Computed values

## Mg2SrSb2 (P-3m1, trigonal), (01-11) facet
r2SCAN results
ionization potential (IP): 4.0 eV

## BiCs3Te3 (P213, cubic), (1 0 0) facet
r²SCAN+rVV10 results
ionization potential (IP): 4.0 eV

## rutile (TiO2), (1 1 0) facet
r2SCAN results
ionization potential (IP): 7.6 eV
experimental value: ionisation energy = 8 eV ((110) face)

## CrMnSe2 (C2/m, monoclinic), (1 0 0) facet
r2SCAN results
ionization potential (IP): 5.1 eV

## UBiCsO6 (Imma, orthorhombic), (1 0 1) facet
r2SCAN results
ionization potential (IP): 5.1 eV

## half-Heusler BiCoZr, (1 1 0) facet, without spin polarization
r2SCAN results
ionization potential (IP): 4.1 eV

## Y2O3 (R-3, rhombohedral), (21-34) facet
r2SCAN results
ionization potential (IP): 4.6 eV

## GePoO4 (I41/a, tetragonal), (1 0 3) facet
r2SCAN results
ionization potential (IP): 6.5 eV

## AlCdSiAs3 (Cc, monoclinic), (0 1 0) facet
r2SCAN results
ionization potential (IP): 5.3 eV

## In2KCsSb8 (P2, monoclinic), (0 0 1) facet
r²SCAN+rVV10 results
ionization potential (IP): 2.5 eV

## Hg3V2O6 (C2/m), (010) surface
r2SCAN results
ionization potential (IP): 5.6 eV

## TiMnGeO5 (Pnma, orthorhombic), (0 0 1) facet
r²SCAN+U results
ionization potential (IP): 5.8 eV

## Al3LiP2S2 (P-4m2, tetragonal), (0 0 1) facet
r2SCAN results
ionization potential (IP): 4.2 eV

## TaInO3 (Fd-3m, cubic), (1 0 0) facet
r2SCAN results
ionization potential (IP): 4.8 eV

## SnZn2HgCs2Te6 (C2/c, monoclinic), (0 0 1) facet
r²SCAN+rVV10 results
ionization potential (IP): 4.3 eV

## ordered Ga0.5Al0.5F2 (Cc, monoclinic), (1 0 0) facet
r2SCAN results
ionization potential (IP): 4.2 eV

## Al2SiO5 (I41/amd, tetragonal), (0 0 1) facet
r2SCAN results
ionization potential (IP): 7.2 eV

## W2Sn3O9 (P213, cubic), (1 0 0) facet
r2SCAN results
ionization potential (IP): 6.0 eV

## AgSi2P3 (Cmc21, orthorhombic), (1 1 0) facet
r²SCAN+rVV10 results
ionization potential (IP): 5.6 eV

## Nb2CaO6 (P-3, trigonal), (01-11) facet
r²SCAN+U results
ionization potential (IP): 7.5 eV

## orthorhombic GeS, (1 0 0) facet
r²SCAN+rVV10 results
ionization potential (IP): 5.1 eV
experimental value: GeS (orthorhombic layered, Pnma): ionisation energy = 5.74 eV (XPS)

## Mo6ThSe8 (R-3, rhombohedral), (11-20) facet
r²SCAN+rVV10 results
ionization potential (IP): 5.2 eV

## W4Li2O8I3Br7 (P-1, triclinic), (1 0 0) facet
r²SCAN+rVV10 results
ionization potential (IP): 6.3 eV

## ZnTl2SiSe4 (I-42m, tetragonal), (1 1 0) facet
r2SCAN results
ionization potential (IP): 4.8 eV